Simulation summary

Hf2ZrRh (P4/mmm, no. 123), uniaxial strain ε = -1.6% along [110] | PBEsol+DMFT | calculated electronic band gap: 0.00 eV
Rb2InSbI6 (R3), at 1 GPa | GGA-PBEsol (remark: doubtful: the gap is so narrow that the bands may be crossed or inverted) | calculated electronic band gap: 0.10 eV
In2Ga2P3As (R3m, no. 160) | HSE | calculated electronic band gap: 1.32 eV
AgBrCl (P21/m, no. 11), uniaxial strain ε = +2% along [010] | DFT-LDA | calculated electronic band gap: 0.00 eV
SrC2 (P42/mnm, no. 136) | evGW0@r2SCAN | calculated electronic band gap: 4.41 eV
MgCdSc8Zr2 (I4/mmm, no. 139), biaxial ε_∥ = +1.6%, (110) plane | HISS | calculated electronic band gap: 0.00 eV
Cu2HgSnTe2Se2 (Fmm2) | HSE (remark: doubtful) | calculated electronic band gap: 0.24 eV
CsPbIrH6 (P3m1, no. 156) | DFT-LDA | calculated electronic band gap: 2.02 eV
Hg2Cl3I (Pmm2, no. 25) | GW (G₀W₀@r2SCAN) | calculated electronic band gap: 2.47 eV
K2CaIBr3 (Cm), +2% uniaxial strain along [010] | DD-RSH-CAM | calculated electronic band gap: 6.23 eV
Ba3Ca2Bi2O2 (P-4m2, no. 115), keeping the Sr3Ca2Bi2O2 lattice | HSE12s | calculated electronic band gap: 0.76 eV
Y2CS (P63/mmc, no. 194) | mBEEF | calculated electronic band gap: 0.54 eV
Pb3CdTe4 (Pmmm, no. 47), biaxial ε_∥ = +1%, (001) plane | r2SCAN+SOC | calculated electronic band gap: 0.00 eV
VNO (P21/c, no. 14) | mBJ | calculated electronic band gap: 1.23 eV
InSnF5 (Immm) | DFT-LDA | calculated electronic band gap: 2.09 eV
CuAlSTe (Cc, no. 9), biaxial ε_∥ = +1%, (001) plane | GW (G₀W₀@r2SCAN) | calculated electronic band gap: 2.15 eV
MgBiO3 (R-3), +1% biaxial strain in the (10-10) plane | HISS | calculated electronic band gap: 2.61 eV
La2Cr2O3Se2 (I4/mmm, no. 139), keeping the La2Cr2O3S2 lattice | PBEsol+DMFT | calculated electronic band gap: 0.00 eV
MnSc2S2Se2 (P1) | GGA-PBEsol | calculated electronic band gap: 1.10 eV
ThCr2Si2-type LaCo2P2 (I4/mmm), at 6 GPa | vdW-DF2 | calculated electronic band gap: 0.00 eV; vs observed: LaCo2P2 (I4/mmm) at ambient pressure: band gap 0 eV (a metal, no gap)
Sn2Si3 (Imm2, no. 44) | r2SCAN+SOC | calculated electronic band gap: 0.00 eV
Ga2GeSe (I-42d, no. 122), external pressure of 8 GPa | GLLB-SC | calculated electronic band gap: 1.65 eV
Cs2AuCl (Cmcm) | BEEF-vdW (remark: doubtful: it relaxed to a cell whose proportions differ from the given one's by over 8%) | calculated electronic band gap: 1.91 eV
Cu3PSe4 (P-43m, no. 215), +1% biaxial strain in (001), no Poisson relaxation | r²SCAN | calculated electronic band gap: 0.00 eV; vs observed: unstrained Cu3PSe4 (Pmn21): band gap 1.35 eV (optical band gap)
GaAl4As3Sb2 (R3m, no. 160) | B1WC | calculated electronic band gap: 1.30 eV
Mg3BN3 (P4/mmm, no. 123), biaxial ε_∥ = -2%, (001) plane | HSE | calculated electronic band gap: 1.48 eV
WMo2O8 (P-3m1, no. 164), biaxial ε_∥ = -3%, (0001) plane | PBEsol+DMFT | calculated electronic band gap: 0.00 eV
trigonal AgC2N3 | r²SCAN | calculated electronic band gap: 3.69 eV
CuF3 (R-3c, no. 167) | vdW-DF2 | calculated electronic band gap: 0.00 eV
LiInO2 (P3m1, no. 156) | B1WC | calculated electronic band gap: 3.72 eV; vs observed: LiInO2 (tetragonal, I41/amd): band gap 4.0 eV (powder, UV-vis diffuse reflectance)
GaAl2PAs2 (I-4m2, no. 119), +3.6% biaxial strain in (001), no Poisson relaxation | MN15-L | calculated electronic band gap: 1.71 eV
Cu2AlBSe4 (I-4, no. 82), uniaxial strain ε = +1.5% along [001] | HSE | calculated electronic band gap: 2.62 eV